## RhMn (Pm3̄m, no. 221)
SevenNet-0 (machine-learned potential) results
average volume per atom: 14.1 Å³ per atom
experiment: volume 14.20 Å³/atom (diffraction)

## GaLiCs₂Cl₆ (R3̄m, no. 166)
DFT (PBEsol) results
unit-cell parameter a: 7.132 Å
lattice constant c: 35.10 Å
density: 3.578 g/cm³
⟨dNN⟩: 2.634 Å
mean bond length at the Li site for 6-fold coordination: 2.559 Å

## MgGeO₃ (P1, no. 1), neutral missing Mg atom (v_Mg) (6-fold site), 30-atom cell, from the pure elements
revPBE+D3(BJ) results
remark: doubtful: it includes the strain energy of another functional's geometry
energy of formation: 7.37 eV

## (112̄0)-oriented InGaSbBi surface (R3m, no. 160), 4.5 Å film
DFT (PBEsol) results
EA: 3.77 eV

## NbHfO₄ (P4/mmm, no. 123)
DFT (PBE) results
unit-cell parameter a: 3.576 Å
lattice constant c: 5.014 Å
density: 8.684 g/cm³
⟨dNN⟩: 2.178 Å
minimum distance between any two atoms: 2.175 Å

## SbI₃Cl₈ (P1̄, no. 2), Se incorporated on the I sublattice (Se_I) (next to 2 I), 8.33% Se
HSE06@PBE results
calculated highest occupied to lowest unoccupied eigenvalue gap: 0.780 eV
total magnetic moment per cell: 1 Bohr magnetons
largest atomic spin magnetic moment: 0.153 Bohr magnetons

## monoclinic Co₃Se₄
DFT-LDA results
magnetization M: 0.06 μB per atom

## (010)-oriented GeSiN₂O surface (Cc, no. 9), 5.7 Å film
DFT (PBEsol) results
EA: 4.46 eV

## sellaite (MgF₂), (110) surface, 6.5 Å film
DFT (PBEsol) results
valence band maximum below the vacuum level: 9.14 eV

## Zn₄RbAs₃ (P4/mmm, no. 123)
DFT (r2SCAN) results
calculated max. energy gap near EF: 0.291 eV
calculated highest occupied to lowest unoccupied eigenvalue gap: 0.291 eV
experiment: band gap 0.58 eV (polycrystal, Arrhenius fit of intrinsic resistivity above 595 K)

## (112̄0)-oriented Ge₃C surface (P6₃mc, no. 186), 7.3 Å film
DFT (PBEsol) results
valence band maximum below the vacuum level: 4.24 eV

## (100)-oriented AlCu₂N₂I surface (I4̄m2, no. 119), 5.7 Å film
DFT (PBE) results
electron work function: 5.02 eV

## Sc₂Ge₂Se₂S₃ (P3m1, no. 156)
DFT-LDA results
compression modulus: 50 GPa

## AlB2-type YB₂ (P6/mmm, no. 191), C incorporated on the B sublattice (C_B), under -1% of biaxial strain in the (0001) plane, 1 in 16
MACE-MPA-0 (machine-learned potential) results
substitution energy E_sub: 0.51 eV

## Pd2GeSi (Pmn21), (100) surface, 7.0 Å film
DFT (PBE) results
surface energy: 1.14 J/m2

## (100)-oriented MoW surface (Cmmm, no. 65), 7.9 Å film
rev-vdW-DF2 results
density of electronic states g(E) within roughly 0.2 eV on either side of the Fermi level: 1.313 states/eV per atom

## Sr2AlGaGe2 (Pmm2)
PBEsol+D3(BJ) results
remark: doubtful: it includes the strain energy of another functional's geometry
alloy formation enthalpy from the P6̄m2 parent compounds SrAlGe and SrGaGe: 0.945 meV/atom

## RuCuAl4 (R-3m), neutral Ru vacancy, 24-atom cell, from the pure elements
DFT (r2SCAN) results
remark: doubtful: it includes the strain energy of another functional's geometry
energy of formation: 1.88 eV

## (110)-oriented GaInSe₂ surface (P4/mmm, no. 123), 5.7 Å film
PBEsol+D3(BJ) results
remark: doubtful: it includes the strain energy of another functional's geometry
surface energy: 0.51 J/m2

## (010)-oriented PtCo₂Fe surface (C2/m, no. 12), 6.4 Å film
DFT-LDA results
calculated electronic band gap: 0.00 eV

## Na6ZnSn2 (C2/m)
DFT (PBEsol) results
minimum distance between any two atoms: 2.562 Å

## (100)-oriented AlIn₂P₃ surface (I4̄m2, no. 119), 4.1 Å film
DFT-LDA results
valence band maximum below the vacuum level: 5.66 eV

## ZnHgSeTe (R3m, no. 160)
DFT (PBEsol) results
unit-cell parameter a: 4.314 Å
lattice constant c: 21.05 Å

## BiScSn₂Sb₂Te₈, freestanding sheet
DFT (PBEsol) results
formation energy from the elements: -0.35 eV/atom

## Al₃Cu₂ (P3̄m1, no. 164)
DFT-LDA results
density of electronic states g(E) within roughly 0.4 eV on either side of the Fermi level: 0.291 states/eV per atom

## MoSSe (P6̄m2, no. 187), Cl incorporated on the S sublattice (Cl_S), 1 in 8
PBE+D3(BJ) results
substitution energy E_sub: 1.22 eV

## (112̄0)-oriented Al₂PAs surface (P3m1, no. 156), 11.9 Å film
DFT (r2SCAN) results
calculated electronic band gap: 1.97 eV

## SnSi₂GeO₈ (P1, no. 1)
DFT (PBEsol) results
compression modulus: 12 GPa

## ZrTi4N5 (C2/m), Mo substituting for Ti (site 2 of 2), 1 in 12
DFT (r2SCAN) results
substitution energy E_sub: 3.04 eV

## GeBi₂Te₄ (R3̄m, no. 166), freestanding sheet, 1 layer
rVV10 results
valence band maximum below the vacuum level: 5.38 eV

## PtPb4 (Ccce)
EAM (force field) results
remark: doubtful: it relaxed to a cell whose proportions differ from the given one's by over 8%
average volume per atom: 29.2 Å³ per atom
experiment: PtPb4 (P4/nbm): volume 26.55 Å³/atom (diffraction)

## Rh₃ScB (Pm3̄m, no. 221), neutral missing Sc atom (v_Sc), 40-atom cell, from the pure elements
rSCAN results
remark: doubtful: it includes the strain energy of another functional's geometry
energy of formation: 6.05 eV